First-principles data

Within r2SCAN+U+rVV10, Br$_4$CoMn (space group C2/m) is found to have a volume of 25.8 Å³/atom.
Al$_4$Co$_5$Mn (space group P4/mmm) was studied in DFT (r2SCAN), where its mean interband ε2 from 800 to 2500 nm equals 30.
AsCsF$_6$Fe (space group C2) was studied in r2SCAN+U, where its other spins edge below the valence band top equals 1.36 eV and its other spins edge above the conduction band bottom equals 0.04 eV.
Experimentally, CaO6V2 (C2/m) has a bulk modulus of 49.1 GPa (powder, high-pressure synchrotron X-ray diffraction). Within DFT (r2SCAN), CaO$_6$V$_2$ (space group C2/c) is found to have a shear modulus of 18.9 GPa, a Young's modulus of 48.6 GPa, a Poisson ratio of 0.29, a density of 2.75 g/cm³, a hydrostatic bulk modulus of 37.1 GPa and a universal anisotropy index of 2.2.
Within DFT (r2SCAN), Al$_8$Ca$_3$La (space group R3m) is found to have a width of hyperbolic range of 0.00 eV and a mean interband ε2 from 800 to 2500 nm of 42.
Within DFT (r2SCAN), CoFeRh (space group I4mm) is found to have an absorption of a small sphere in water (400 to 700 nm) of 12 μm²/μm³ and an absorption of a small sphere in water (700 to 1350 nm) of 4.0 μm²/μm³.
Cr$_2$Ir$_3$Rh$_3$ (space group Pmmm) was studied in DFT (r2SCAN), where its electrons per atom (filled shells, Cr 3d) equals 4.9, its band centre from the Fermi level (filled shells, Cr 3d) equals -2.33 eV, its electrons per atom (filled shells, Rh 4d) equals 8.2, its band centre from the Fermi level (filled shells, Rh 4d) equals -3.26 eV, its electrons per atom (filled shells, Ir 5d) equals 7.8 and its band centre from the Fermi level (filled shells, Ir 5d) equals -3.54 eV.
Zr5N6 (space group C2/m) was studied in DFT (r2SCAN), where its shear modulus equals 147 GPa, its Young's modulus equals 360 GPa, its Poisson ratio equals 0.23, its density equals 6.33 g/cm³, its hydrostatic bulk modulus equals 219 GPa and its universal anisotropy index equals 0.03.
Within DFT (r2SCAN), Sr2Ca5Sn3N2 (space group Cmmm) is found to have a resistivity times mean free path along worst axis of 878 ×10⁻¹⁶ Ω m².
119Sn Mössbauer spectroscopy of Al$_2$O$_5$Sn (space group Cmcm) was studied in DFT (r2SCAN), where its isomer shift against CaSnO3 or SnO2 (Sn) equals 0.10 mm/s, its quadrupole splitting (Sn) equals -0.30 mm/s, its field gradient Vzz (Sn) equals 3.46 ×10²¹ V/m² and its field gradient's asymmetry (Sn) equals 0.60.
Within DFT (r2SCAN), D023-Ga$_3$Zr is found to have a shear modulus of 76.3 GPa, a Young's modulus of 185 GPa, a Poisson ratio of 0.21, a density of 7.32 g/cm³, a hydrostatic bulk modulus of 107 GPa and a universal anisotropy index of 0.05.
Sc3Mg2Zr (space group P4/mmm) was studied in DFT (r2SCAN), where its mean Bader basin volume (Sc) equals 17.6 Å³, its mean Bader basin volume (Mg) equals 27.2 Å³ and its mean Bader basin volume (Zr) equals 34.8 Å³.
Ga$_3$OsSc$_4$ (space group P4/mmm) was studied in DFT (r2SCAN), where its mean Bader charge (Sc) equals 1.45 e, its mean Bader charge (Os) equals -1.92 e and its mean Bader charge (Ga) equals -1.29 e.
Within DFT (r2SCAN), Ga$_2$ZnZr$_2$ (space group Fdd2) is found to have a reflectance (450 nm) of 45 %, a reflectance (550 nm) of 47 %, a reflectance (633 nm) of 49 % and a reflectance (650 nm) of 50 %.
C12H16N6Zn (space group Fddd) was studied in DFT (r2SCAN), where its r2SCAN gap without the coupling equals 3.26 eV.
99Ru Mössbauer spectroscopy of LaRu$_2$Y$_2$ (space group P4/mbm) was studied in DFT (r2SCAN), where its isomer shift against Ru metal (Ru) equals -0.04 mm/s, its quadrupole coupling (Ru) equals -0.39 mm/s, its field gradient Vzz (Ru) equals -5.02 ×10²¹ V/m² and its field gradient's asymmetry (Ru) equals 0.47.